Calculated properties

Within HISS+SOC, CuPt2Sc4Zn [C2/m] is found to have a calculated VBM–CBM gap of 0.00 eV.
Within PET-MAD-S 1.6 (machine-learned potential), Ag2InSr2 [C2/c] is found to have a shear modulus (VRH average) of 14.08 GPa, an E_Hill of 37.35 GPa, a Poisson's ratio (Voigt–Reuss–Hill average) of 0.326, a longitudinal wave velocity of the polycrystalline aggregate of 3.042 km s⁻¹, a polycrystalline transverse sound velocity of 1.545 km s⁻¹ and a Debye temperature Θ_D from the average sound velocity of 168.8 K.
the Ni4Sn2YZn(11-20) surface [R-3m] (d_slab = 8.4 Å) was studied in DFT-LDA (remark: doubtful: it includes the strain energy of another functional's geometry), where its surface energy per unit area equals 1.76 J/m2.
A neutral Ag vacancy in CaAg2AlS4 [I-42m] (32-atom cell) was studied in SCAN, where its D(E) averaged from about 0.4 eV below to about 0.4 eV above E_F equals 0.261 states/eV per atom.
Within DFT-LDA, a thin film exposing the (11-20) face of BaBiK (~12 Å thick, outermost K replaced by Rb) (remark: doubtful) is found to have a work function φ of 1.96 eV.
Within GGA-PBEsol, the CoTi4Zr(1 0 1) surface [P4/mmm] (d_slab = 11.4 Å) is found to have a surface energy per unit area of 2.12 J/m2.
A neutral In vacancy (9-fold site) in Ca3In4Ge2 [P31m] (27-atom cell) was studied in HSE12, where its D(E) averaged from about 0.4 eV below to about 0.4 eV above E_F equals 0.274 states/eV per atom.
Within r²SCAN, phosphorus on the bismuth site (9-fold site) in Bi3La7N2 [I4/mmm] (on 1 of 6 sublattice sites) is found to have a D(E) averaged from about 0.4 eV below to about 0.4 eV above E_F of 0.748 states/eV per atom.
Within EV93, the PtSSi(1 0 0) surface [Pca21] (d_slab = 11.5 Å) is found to have a valence band maximum below the vacuum level of 4.60 eV.
Within optB86b-vdW, the PdSi2Ti2(1 0 0) surface [P4/mbm] (d_slab = 12.4 Å) is found to have a D(E) averaged from about 0.2 eV below to about 0.2 eV above E_F of 0.749 states/eV per atom.
Silicon on the gallium site in Co2CrGa Heusler alloy (on 1 of 8 sublattice sites) was studied in r²SCAN, where its ΔE_sub equals -1.15 eV.
Zinc on the aluminum site in AlO6Pb2Ta [R-3] (on 1 of 4 sublattice sites) was studied in GAM, where its calculated maximum bandgap in the neighbourhood of the Fermi energy equals 2.973 eV and its calculated occupied-unoccupied gap equals 0.000 eV.
the Ag8Al(0 0 1) surface [I4/mmm] (d_slab = 6.1 Å) was studied in SG4 (remark: doubtful: it includes the strain energy of another functional's geometry), where its surface energy per unit area equals 1.16 J/m2.
Within MS-B86bl, the Nb2Si2Ta(1 0 0) surface [P4/mbm] (d_slab = 10.0 Å) is found to have a work function φ of 4.13 eV.
Within MACE-MPA-0 (machine-learned potential), a neutral C interstitial in Ta2NbWCo8 [P3m1] (36-atom cell, from the pure elements) is found to have a formation enthalpy of 1.01 eV.
Within PET-MAD-S 1.6 (machine-learned potential), the CaGa4(1 0 0) surface [I4/mmm] (d_slab = 8.6 Å) is found to have a surface energy per unit area of 0.76 J/m2.
the GaSrZn(0 1 0) surface [Imm2] (d_slab = 11.3 Å) was studied in r²SCAN, where its work function φ equals 3.81 eV.
Within HSE, a thin film exposing the (11-20) face of BPt (~9 Å thick, outermost Pt replaced by Ni) is found to have a D(E) averaged from about 0.2 eV below to about 0.2 eV above E_F of 0.126 states/eV per atom.
In experiments on undoped InGaZnO4 (R-3m), the band gap is 3.27 eV (powder, optical gap). Na substituting for In in InGaZnO4 [R3m] (1 in 7) was studied in HSE, where its calculated maximum bandgap in the neighbourhood of the Fermi energy equals 2.577 eV, its calculated occupied-unoccupied gap equals 0.071 eV, its net spin magnetic moment per cell equals 2 μB and its largest local magnetic moment (spin contribution) equals 0.262 μB.
Within GGA-PBEsol, a thin film exposing the (100) face of Al7Ca3Mg2 (approximately 14 Å thick, indexed in the unit cell of the ordered structure) (remark: doubtful: a label or description may not fit the structure that was computed) is found to have a geometric thickness (center to center of the outermost atoms) of 12.70 angstrom.
AlIn3Sr4 [Pm] was studied in GGA-PBEsol, where its calculated VBM–CBM gap equals 0.00 eV.
AlS3Si [P-31m] was studied in r2SCAN+D3(BJ), where its average volume per atom equals 19.3 Å³ per atom.
Indium on the zinc site (site 1 of 2) in black P2Zn (on 1 of 8 sublattice sites) was studied in HSE, where its ΔE_sub equals 1.50 eV.
Within r2SCAN+rVV10, nickel on the silver site in AgInSe2 [R-3m] (on 1 of 7 sublattice sites) (remark: doubtful: the moment doesn't fit the electron count, so bands are partly filled on this k-mesh) is found to have a net spin magnetic moment per cell of 2.014 μB and a largest local magnetic moment (spin contribution) of 1.391 μB.
Within HISS, the (100) surface of ZrTiCu [P4/nmm] (4.6 Å film) (remark: doubtful: it includes the strain energy of another functional's geometry) is found to have a surface energy per unit area of 2.16 J/m2.
Within BEEF-vdW, arsenic on the tellurium site (site 2 of 6) in BiGaSb2Te6 [P1] (on 1 of 18 sublattice sites) (remark: doubtful: the cells may differ in a second way, such as a distortion that only some of them made, so their differences needn't come from the stated change) is found to have a D(E) averaged from about 0.4 eV below to about 0.4 eV above E_F of 0.339 states/eV per atom.
The (001) surface of Y2NiF8 [C2/m] (8.6 Å film) was studied in PBEsol+DMFT, where its calculated VBM–CBM gap equals 7.39 eV.
Within SevenNet-l3i5 (machine-learned potential), the scheelite-type KO4Tc(0 0 1) surface (d_slab = 9.4 Å) is found to have a surface energy per unit area of 0.15 J/m2.
Experiment gives Co3B (Pnma) an ordered moment of 1.116 μB (for Co, saturation magnetization). Co3B [Pnma] was studied in r²SCAN, where its D(E) averaged from about 0.4 eV below to about 0.4 eV above E_F equals 0.829 states/eV per atom, its electron spin polarization in an energy window around E_F equals -64.47 % and its largest local magnetic moment (spin contribution) equals 1.481 μB.
the C2Hf4N3Ti(0 0 1) surface [Immm] (d_slab = 7.9 Å) was studied in GGA-PBEsol, where its D(E) averaged from about 0.2 eV below to about 0.2 eV above E_F equals 0.390 states/eV per atom.
Within HSE06+D3(BJ), Se18S8I [C2] (middle pair) is found to have a calculated maximum bandgap in the neighbourhood of the Fermi energy of 0.670 eV and a calculated occupied-unoccupied gap of 0.586 eV.
Within rMS-RPBEl, a neutral Hg-on-Rb antisite in Rb2PdHg2Cl8 [C2/m] (26-atom cell) is found to have a net spin magnetic moment per cell of 1 μB and a largest local magnetic moment (spin contribution) of 0.393 μB.